Calculated properties

* Si4C3Ge [#115]: PBEsol lattice parameter a 3.206 Å, c lattice constant 9.612 Å
* ordered InBr0.75Cl0.25, 2D slab: PBEsol electron affinity χ 2.66 eV
* Ga2AlP3(100) surface [#44], thickness t = 7.7 Å: PBE theoretical VBM–CBM gap 1.26 eV
* Zn [Fm-3m]: r2SCAN DOS within ~0.4 eV of EF 0.297 states/eV per atom
* cubic spinel Ge3N4, C_N, 6.25% C-doped: PBE (remark: doubtful) total spin magnetic moment of the cell 0.498 μ_B, highest spin moment of any atom 0.111 μ_B
* TiCrAlC(10-10) surface [#164], thickness t = 10.3 Å: PBEsol (remark: doubtful) WF 3.55 eV
* ZnHgTe2 [P-4m2]: PBEsol+D3(BJ)-ATM modulus of rigidity (Hill average) 17.90 GPa, aggregate Young's modulus Y (VRH) 48.06 GPa, enthalpy of mixing ΔH_mix from the F-43m end members HgTe and ZnTe 11.47 meV/atom, ν (Hill average) 0.343, longitudinal wave speed cL in a polycrystal 3.221 km/s, transverse acoustic velocity vT in polycrystalline form 1.576 km/s
* marcasite-type OsP2 [Pnnm], (010) surface, 17.7 Å film: LDA electron affinity χ 5.07 eV
* NiBr2 [R-3m]: LDA highest spin moment of any atom 1.344 μ_B [measured: ordered moment 2 μB (for Ni)]
* Ca3Ag3P2As [#143], V_P× (next to 6 Ag and 3 Ca), supercell size: 27 atoms, reference: pure elements: rSCAN (remark: doubtful: it includes the strain energy of another functional's geometry) formation energy 2.29 eV
* PtNiSi2 [#31]: r2SCAN DOS within ~0.2 eV of EF 0.271 states/eV per atom
* NaAuO2(100) surface [#12], thickness t = 6.0 Å: LDA (remark: doubtful: it includes the strain energy of another functional's geometry) specific surface energy 0.33 J/m2